First-principles data

formula  space group  system  method  remark  result  lab value
ordered IrPTe₀.₇₅S₀.₂₅  R3, #146  -  PET-OMat-S (machine-learned potential)  -  bulk modulus K 162 GPa  -
ordered GeS₀.₂Se₀.₄Te₀.₄  R3m, #160  biaxially strained by +1% in the (0001) plane  GGA-PBEsol  -  average volume per atom 23.2 Å³/atom  -
zirconium(IV) sulfide  Pca2₁, #29  -  MACE-MPA-0 (machine-learned potential)  -  frequency of the lowest Γ-point optical mode (negative values denote imaginary frequencies) 69.59 cm^-1  -
EuPdGe₃  I4mm, #107  at the lattice parameters of EuNiGe₃  r²SCAN  -  average DOS within approximately ±0.2 eV of the Fermi level 0.458 states/eV per atom; spin polarization near the Fermi level 29.95 %; maximum local spin moment 6.807 Bohr magnetons  -
Cu₂ZnSiSeSTe₂  Cm, #8  -  HSE  -  computed band-gap energy 1.06 eV  -
K₃Ta₂NbO₉  P-3m1, #164  -  r²SCAN  without LO-TO splitting  highest Γ-point phonon frequency 903 cm^-1  -
TiRhAl  P6₃/mmc, #194  -  GGA-PBEsol  -  bulk modulus K 173 GPa  -
IrAsTe  Pca2₁, #29  -  BEEF-vdW  -  CBM effective mass 1.35 m_e  -
CaYPt₄In₂  P-6m2, #187  -  PET-OMat-S (machine-learned potential)  -  C44 31.28 GPa; Hill-averaged Poisson ratio 0.345; longitudinal wave speed c_L in a polycrystal 3.493 km s⁻¹; transverse elastic wave velocity in the polycrystal 1.700 km s⁻¹; elastic Debye temperature θ_D 206.6 K  -
SrCaAlNbO6  F-43m  -  vdW-DF-cx  -  average volume per atom 11.6 Å³/atom  -
potassium yttrium tetrafluoride  P4/mmm, #123  -  PET-MAD-S 1.6 (machine-learned potential)  -  frequency of the lowest Γ-point optical mode (negative values denote imaginary frequencies) 134.1 cm^-1; κ_l,avg (300 K) 5.255 W/(m·K); lattice contribution to the thermal conductivity normal to the c axis at room temperature 6.417 W/(m·K); c-axis component of the lattice thermal conductivity tensor at room temperature 2.930 W/(m·K); orientation-averaged phonon thermal conductivity at room temperature for isotopically pure material 5.261 W/(m·K)  -
magnesium telluride  F-43m, #216  uniaxial [001] strain of -2.4%  DSH  -  computed min. direct gap 3.668 eV  unstrained MgTe (F-43m): band gap 3.5 eV (quoted in the Experimental column of Table 1)
B₂PN  I-42d, #122  -  DD-r2SCANH  -  computed min. direct gap 3.503 eV  -
HfTa2O7  Pa-3  -  r2SCAN+D3(BJ)-ATM  -  computed band-gap energy 4.79 eV  -
Sc₃Zr  P4/mmm, #123  -  PET-OMat-S (machine-learned potential)  -  C44 31.65 GPa; Hill-averaged Poisson ratio 0.325; longitudinal wave speed c_L in a polycrystal 4.729 km s⁻¹; transverse elastic wave velocity in the polycrystal 2.408 km s⁻¹; elastic Debye temperature θ_D 278.0 K  -
Hf₃MoSi₂  P2/m, #10  -  r²SCAN  -  lattice parameter along the a axis 4.405 Å; b 3.653 Å; unit cell dimension c 6.853 Å; calculated density 10.93 g/cm3; ⟨d_NN⟩ 2.789 Å; mean separation ⟨d⟩ between molybdenum and its 12 closest neighbors 2.911 Å  -